GeSi2 [Cm] was studied in DFT-PBEsol, where its calculated widest gap near the Fermi level equals 0.384 eV and its calculated gap between filled and empty levels equals 0.384 eV.
Mo₃WTe₈ [Pmm2] was studied in HSE06@PBE, where its calculated widest gap near the Fermi level equals 1.127 eV and its calculated gap between filled and empty levels equals 1.127 eV.
Neutral O in an interstitial position in SiC [P3m1] (calculated in a cell of 40 atoms) was studied in DFT-HSE06, where its calculated widest gap near the Fermi level equals 2.366 eV and its calculated gap between filled and empty levels equals 2.366 eV. As measured, undoped SiC (phase not stated) has a band gap of 2.9 eV.
A neutral Si vacancy (site 7 of 8) in SiGe [P2₁] (calculated in a cell of 32 atoms) was studied in DFT-r2SCAN, where its calculated widest gap near the Fermi level equals 0.213 eV and its calculated gap between filled and empty levels equals 0.000 eV. Measurements on Si0.5Ge0.5 (alloy, amorphous) find an optical gap of 1.43 eV (film, hydrogenated a-Si,Ge:H, about 50 at.% Ge, magnetron sputtered, Tauc plot).
Ge3Si3N8 [R-3m] was studied in DFT-r2SCAN, where its calculated widest gap near the Fermi level equals 2.241 eV and its calculated gap between filled and empty levels equals 2.241 eV.
Substitutional O on the Cl site in MnCl₂ [C2/m] (1-in-24 replacement) was studied in HSE03, where its calculated widest gap near the Fermi level equals 2.253 eV, its calculated gap between filled and empty levels equals 1.670 eV, its net spin moment of the cell equals 1 μB and its largest spin moment on one atom equals 4.492 μB.
Substitutional N on the O site (site 1 of 2) in WZrLi₂O₆ [R3] (dopant: N, 16.7%) was studied in DFT-PBEsol, where its calculated widest gap near the Fermi level equals 1.835 eV and its calculated gap between filled and empty levels equals 0.000 eV.
A neutral O vacancy (site 1 of 6) in ZnMgO₂ [P3m1] (calculated in a cell of 48 atoms) was studied in HSE06+D3(BJ)-ATM, where its calculated widest gap near the Fermi level equals 1.778 eV and its calculated gap between filled and empty levels equals 1.124 eV. Experiment gives ZnMgO2 (alloy, P63mc) a band gap of 4.5 eV (film).